## Ti₅Mg₂C₃ [R3̄m, No. 166]
DFT (r2SCAN) results
net magnetic moment μ: 0.00 μ_B/atom

## YSb3Te6 [P21/m]
r2SCAN+D4 with independent particles and HSE06's gap, at long wavelengths results
long-wavelength birefringence in the independent-particle approximation: 0.134
long-wavelength refractive index (IPA): 4.24

## In₃Sc₇N₂ [Cmmm, No. 65]
Boltzmann equation in the hybrid HSE06 results
remark: without scattering by electrons; metallic, and in good metals electrons carry most of the heat; the lattice part leaves out scattering by electrons, so may be too high
lattice thermal conductivity anisotropy ratio κ_max/κ_min at 300 K (BTE, HSE06): 2.10
phonon thermal conductivity κ_ph in the direction where it is lowest, from the Boltzmann equation with HSE06 at 300 K: 4.46 W/m-K
average κ_L at 300 K (HSE06, BTE): 7.60 W/m-K

## CaV3O8 [P21/m]
r2SCAN+U, from the elastic constants results
longitudinal sound velocity v_l (polycrystalline average): 6.41 km s⁻¹
S-wave velocity V_S of the polycrystalline aggregate: 3.67 km s⁻¹
Θ_D (elastic): 510 K

## Co₂BaGe₂ [I4/mmm, No. 139]
G₀W₀@r2SCAN results
hot-electron lifetime at 2 eV (G0W0): 3.9 fs
electron λ_inel (2 eV, G₀W₀): 2.48 nm
electron λ_inel (5 eV, G₀W₀): 1.2 nm
G0W0 quasiparticle lifetime of holes 2 eV below the Fermi level: 3.4 fs
hole λ_inel (2 eV, G₀W₀): 0.4 nm

## RhLaSe₃ [Pnma, No. 62]
perturbation theory (r2SCAN) results
ε_inf specified in the AMSET settings: 16.7

## Y₂GeAs [R3̄m, No. 166]
r2SCAN+rVV10 results
ratio of the second-largest to the largest principal plasma energy: 1
integrated solar absorptance A_sol of an optically flat surface: 52 %
T_vis (daylight, 10 nm thick film): 49 %
plasmonic quality factor −ε_1/ε_2 at 633 nm: 0.09
reflectance at 633 nm: 43 %
reflectivity difference ΔR between polarisations at λ = 633 nm: 1 points

## β-gallium monoselenide
r2SCAN+rVV10 results
V/N: 24.6 Å3/atom
measured: volume = 24.13 Å³/atom (diffraction)

## Rb₂TeS₄ [P2₁/c, No. 14]
r2SCANh, of the electrons alone, at long wavelengths results
refractive index n: 1.986
Δn: 0.384

## ZrTe₄ [P4/mcc, No. 124]
DFT (r2SCAN) results
MFP below which phonons contribute 50% of κ_lat at 300 K (r²SCAN, BTE): 52.1 nm
4ph scattering rate Γ_4ph normalised by the total rate for heat-carrying modes at 300 K (BTE with r2SCAN force constants): 3.0 %
κ_L/κ_L,bulk for a grain size of 50 nm (r2SCAN, 300 K): 48.9 %

## Zr₅BN₄ [I4/m, No. 87]
DFT (r2SCAN) results
ΔH_f: -1.72 eV/atom

## LTT NiNd₂O₄
DFT (r2SCAN) results
V/N: 13.1 Å3/atom
measured: volume = 12.93 Å³/atom (diffraction)

## gadolinium orthovanadate (GdVO₄) [I4₁/amd, No. 141]
Boltzmann equation in r2SCAN+U results
wave-like tunneling fraction of the lattice thermal conductivity at 300 K from the Boltzmann transport equation with r2SCAN+U: 4.37 %
mean relative phonon linewidth at 300 K (BTE, r2SCAN+U): 1.96 %

## Al₄PtLa [Cmcm, No. 63]
DFT (r2SCAN) results
electrical resistivity at 300 K: 25.8 micro-ohm cm

## VTiO₃ [R3c, No. 161]
r2SCAN+U results
G: 83 GPa
Young's modulus of elasticity: 217 GPa

## YIn(PO4)2 [I-4m2]
DFT (r2SCAN) results
B_0: 152 GPa

## Pd₂NaTe₃ [P3̄m1, No. 164]
DFT (r2SCAN) results
net magnetic moment μ: 0.00 μ_B/atom

## V₄Ti₂O₉ [P3̄c1, No. 165]
r2SCAN+U with independent particles and r2SCAN+U's gap, where absorption reaches 1 per μm results
photon energy at which the absorption coefficient reaches 1 μm⁻¹: 0.99 eV

## Sc2AsSe [R-3m]
DFT (r2SCAN) results
net magnetic moment μ: 0.00 μ_B/atom

## Pr5Bi4Te [I4/m]
rev-vdW-DF2 results
remark: 4f moments left out
net magnetic moment μ: 0.00 μ_B/atom

## Hf₄CaSr₃O₁₂ [Pm, No. 6]
PBE0 results
remark: without LO-TO splitting
highest-frequency Γ mode without LO–TO splitting: 812 cm-1

## Ga₄GeSb₂Se [I4̄, No. 82]
r2SCAN with independent particles and G0W0's gap results
spread of the absorption onset energy E_onset between polarisations: 0.16 eV
IPA optical dielectric constant: 13.04
maximum theoretical power conversion efficiency (PCE) of a solar absorber layer 30 nm thick: 9.0 %
α at λ = 589 nm: 24.27 per μm

## IrYLa₂ [Pnma, No. 62]
r2SCAN, from the optical spectrum results
Drude plasma frequency: 2.03 eV

## Pt₆MnZr [P4/mmm, No. 123]
DFT (r2SCAN) results
V/N: 15.6 Å3/atom